According to rigid-ion Morse (force field), Ca2O9SrZr3 in P4/mmm has a mean atomic volume of 14.1 Å^3/atom. According to PET-OMat-S (machine-learned potential), Ni3PdSi4 in Pm (+0.5% uniaxial strain parallel to [100]) has a mean atomic volume of 12.9 Å^3/atom. According to DFT (PBE), C2Cd3Te2Zn3 in Cmm2 has a mean atomic volume of 20.6 Å^3/atom. According to revPBE+D3(BJ), SSeZn2 in P-4m2 has a mean atomic volume of 20.7 Å^3/atom. According to rigid-ion Morse (force field), GeO4Si in Cmmm (+2.4% uniaxial strain parallel to [100]) has a mean atomic volume of 9.0 Å^3/atom. According to r²SCAN+D3(BJ), S3Se5W4 in Cm (Cm ordering, 55% unlike pairs) has a mean atomic volume of 19.6 Å^3/atom. At the r²SCAN+rVV10 level, AlLaO3 in Imma shows a mean atomic volume of 10.8 Å^3/atom. Measurements on AlLaO3 (Pm-3m) find a volume of 11.11 Å³/atom (diffraction). According to PET-OMat-S (machine-learned potential), CrF6K2Mg in I4/mmm (under 5 GPa) has a mean atomic volume of 13.4 Å^3/atom. At the MACE-MPA-0 (machine-learned potential) level, Al2GaO6Sc in R3 shows a mean atomic volume of 9.7 Å^3/atom. At the DFT (PBEsol) level, CuInO in Cmme (remark: doubtful) shows a mean atomic volume of 17.0 Å^3/atom. According to PET-MAD-S 1.6 (machine-learned potential), δ-MoN in P6_3mc has a mean atomic volume of 10.1 Å^3/atom. Measurements on MoN (P63mc) find a volume of 10.01 Å³/atom (diffraction). At the LAK level, NbO6Zr2 in Immm (under biaxial strain of -2.4% in the (001) plane) shows a mean atomic volume of 10.9 Å^3/atom. According to DFT (PBEsol), TaGe in Pm has a mean atomic volume of 17.4 Å^3/atom. At the PW91 level, Cu2HfSb4Sr in P4mm (under 2 GPa) shows a mean atomic volume of 22.9 Å^3/atom. At the PET-OMAD-S (machine-learned potential) level, GaIn4Sb5 in Imm2 shows a mean atomic volume of 33.3 Å^3/atom. According to MACE-MPA-0 (machine-learned potential), TiHf2VO8 in P2 has a mean atomic volume of 12.9 Å^3/atom.